As measured, unstrained Fe2KAs2 (I4/mmm) has a band gap of 0 eV (a metal, no gap). Calculations on Fe2KAs2 (space group I4/mmm) (uniaxially strained by -1% along [100]) with r²SCAN yield a calculated band gap of 0.00 eV.
With GGA-PBE, we obtain for TaBiBa2O6 (space group P21/c) (remark: doubtful: it includes the strain energy of another functional's geometry) a formation energy of -2.39 eV per atom.
Calculations on LaMg4NaSb4 (space group P2/m) with PET-OMat-S+D3(BJ) (machine-learned potential) (remark: without LO-TO splitting) yield a highest zone-center phonon of 264 cm⁻¹.
Calculations on NiCo5Ta2Ti2 (space group P4mm) (uniaxially strained by -1% along [001]) with PET-OMat-S (machine-learned potential) yield an energy relative to the unstrained cell of 0.818 meV/atom and a uniaxial stress, positive in tension of -1.947 GPa.
Calculations on NbTaN2 (space group P-6m2) (P-6m2 atomic arrangement with 62% mixed pairs) with SevenNet-l3i5 (machine-learned potential) yield a formation energy of -1.15 eV per atom.
Experiment gives LaAlO3 (R-3c) a band gap of 5.6 eV (single crystal, optical measurement). With GW (G0W0@PBE), we obtain for cubic LAO a calculated smallest direct gap of 4.995 eV.
Calculations on RbNiPbF7 (space group Cmcm) with PBE+U yield a formation energy of -2.46 eV per atom.
With GGA-PBE, we obtain for Hg3SSeTe (space group P3m1) a density of 7.388 g/cm³, a mean distance to the nearest neighbour of 2.683 Å, a lattice constant a of 4.462 Å and a mean distance from the Hg site to its 4 nearest neighbours of 2.738 Å.
Calculations on Cu3Ir (space group Cmmm) (pressure: 12 GPa) with LDA yield a volume of 11.5 Å³ per atom.
With GGA-PBE, we obtain for VLi3Te3S (space group R3m) a volume of 33.3 Å³ per atom.
With GGA-PBEsol, we obtain for Ba2H3NO6 (space group P-62m) (+2% strain along the [0001] axis, no transverse cell relaxation) a static dielectric constant of 10.3.
Calculations on AlInSb2 (space group P-4m2) (biaxially strained by -0.75% in the (001) plane) with GGA-PBE yield a calculated band gap of 0.28 eV.
Calculations on SnZrPb2O6 (space group P4/mmm) (pressure: 4 GPa) with GGA-PBEsol (remark: doubtful) yield a hole mass (harmonic mean over directions) of 1.562 m_e.
Calculations on InGaAl2Sb4 (space group Pmm2) with MACE-MPA-0+D3(BJ) (machine-learned potential) yield a lowest optical phonon at the zone centre (negative if imaginary) of 44.16 cm⁻¹.
As measured, ZnAg (Pm-3m) has a = 3.16 Å (β', cP2). Calculations on B2 ZnAg with GGA-PBEsol yield a density of 9.472 g/cm³, a mean distance to the nearest neighbour of 2.702 Å, a lattice constant a of 3.120 Å and a mean distance from the Ag site to its 8 nearest neighbours of 2.702 Å.
With RPBE, we obtain for Ru3VZr2Si3 (space group Amm2) (+5.4% [100]/[010] shear strain) a magnetic moment of 0.16 μB per atom.
With GGA-PBEsol, we obtain for CoFe2MnGe2 (space group P3m1) a volume of 11.4 Å³ per atom.
Calculations on orthorhombic MgSiN2 (space group Pna21) (+1% biaxial strain in the (010) plane) with RPBE yield a hole mass (harmonic mean over directions) of 1.450 m_e.
Calculations on NaAlH4 (space group I-4m2) with GGA-PBE yield a hole mass (harmonic mean over directions) of 0.967 m_e.
With GGA-PBEsol, we obtain for iron orthoniobate (space group Cmmm) (biaxially strained by +2% in the (001) plane) (remark: not the ground state) a longest distance from Nb to its first shell of neighbours of 2.002 Å and a strain normal to the (001) plane of -1.110 %.
With SevenNet-l3i5 (machine-learned potential), we obtain for ZnHgS2 (space group P3m1) (at the lattice parameters of HgZnSe2) a lowest optical phonon at the zone centre (negative if imaginary) of 45.89 cm⁻¹.
Calculations on AgAuSn (space group I4/mmm) (-1.5% uniaxial strain along [110]) with r²SCAN yield a density of states within about 0.2 eV of the Fermi level of 0.330 states/eV per atom.
With GGA-PBE, we obtain for ReWO6 (space group P4/mmm) (pressure: 4 GPa) a density of states within about 0.2 eV of the Fermi level of 0.162 states/eV per atom.
With HSE06@PBE, we obtain for W2SSe3 (space group P3m1) (-3.6% biaxial strain in the (0001) plane, other dimensions held) (remark: doubtful: the step to a band edge, which was taken from another method's bands, may not hold here) a calculated band gap of 1.37 eV.
Calculations on Ni2FeMn (space group I-4m2) with GGA-PBEsol (remark: not the ground state) yield a density of states within about 0.2 eV of the Fermi level of 1.499 states/eV per atom, a mean Fermi velocity of 2.185 10⁵ m/s, a spin polarisation near the Fermi level of -2.20 % and a largest spin moment on one atom of 0.900 μB.
With HSE06, we obtain for Cu7InO4 (space group C2/m) a calculated band gap of 1.35 eV.
Calculations on Cd2SeTe (space group R3m) (+3% biaxial (0001) strain at constant perpendicular cell length) with PET-OMat-S (machine-learned potential) (remark: without LO-TO splitting) yield a highest zone-center phonon of 153 cm⁻¹.
Calculations on VTaK2O6 (space group Fm-3m) (at the lattice parameters of K2TaNbO6) with GGA-PBEsol yield a mean distance to the nearest neighbour of 2.131 Å and a mean distance from the V site to its 6 nearest neighbours of 1.947 Å.
With GGA-PBE, we obtain for AlGa3O6 (space group Cm) (uniaxially strained by +0.8% along [010]) (remark: doubtful) a hole mass (harmonic mean over directions) of 3.594 m_e.
Calculations on GaInMg2O5 (space group P63/mmc) with SevenNet-l3i5 (machine-learned potential) yield a shear modulus (Hill average) of 50.71 GPa, a Young's modulus (Hill average) of 135.0 GPa, an elastic constant C11 of 201.0 GPa, an elastic constant C12 of 108.2 GPa, an elastic constant C13 of 91.84 GPa and an elastic constant C33 of 215.8 GPa.
Calculations on rutile TiO2 (space group P42/mnm) (-2.4% biaxial strain in the (100) plane) with GGA-PBEsol yield an energy relative to the unstrained cell of 11.99 meV/atom and a mean in-plane stress, positive in tension of -7.515 GPa.
Calculations on Pt5Pd (space group P-6m2) with GGA-PBE yield a calculated band gap of 0.00 eV.